Simulation summary

With HISS, we obtain for RhGaS (space group Pmn21) (-1% uniaxial strain along [010]) a calculated energy band gap of 0.99 eV.
With DFT-HSE06, we obtain for L12 TaRh3 (-1.2% uniaxial deformation along [110]) a calculated energy band gap of 0.00 eV.
With DFT-r2SCAN, we obtain for Föppl-structure LiO ((0001) biaxial strain, ε = +0.8%) a calculated energy band gap of 2.79 eV. Experiment gives unstrained LiO (P63/mmc) an optical gap of 3.0 eV (powder, 295 K, UV/Vis diffuse reflectance).
With HSEsol+SOC, we obtain for the titanium telluride TiTe (space group P-6m2) a calculated energy band gap of 0.00 eV.
Calculations on Fe2 Ge4 Ir1 Ru1 Sr2 (space group C222) with optB88-vdW yield a calculated energy band gap of 0.00 eV.
Calculations on the lead zirconium oxide PbZrO3 (space group Imma) with GLLB-SC yield a calculated energy band gap of 4.12 eV.
Calculations on H4 Rb4 S1 Se2 Te1 (space group Cm) (fixed Cs4H4TeSSe2 cell) with r²SCAN+D3(BJ)-ATM+SOC yield a calculated energy band gap of 2.82 eV.
Calculations on InBN2 (space group P-4m2) (at 4.5 GPa) with DFT-PBEsol yield a calculated energy band gap of 0.86 eV.
Calculations on LuPd2Si2 (space group I4/mmm) with PBEsol+SOC yield a calculated energy band gap of 0.00 eV. Experimentally, it has a band gap of 0 eV (a metal, no gap).
With r²SCAN+SOC, we obtain for the zinc palladium platinum silicide ZnPdPtSi2 (space group C2) a calculated energy band gap of 0.00 eV.
Calculations on the potassium thallium niobium selenide KTl2NbSe4 (space group I-42m) with DFT-HSE06 yield a calculated energy band gap of 2.64 eV.
Calculations on the niobium titanium carbide NbTiC2 (space group Pmmn) (fixed ZrTiC2 cell) with DFT-HSE06 yield a calculated energy band gap of 0.00 eV.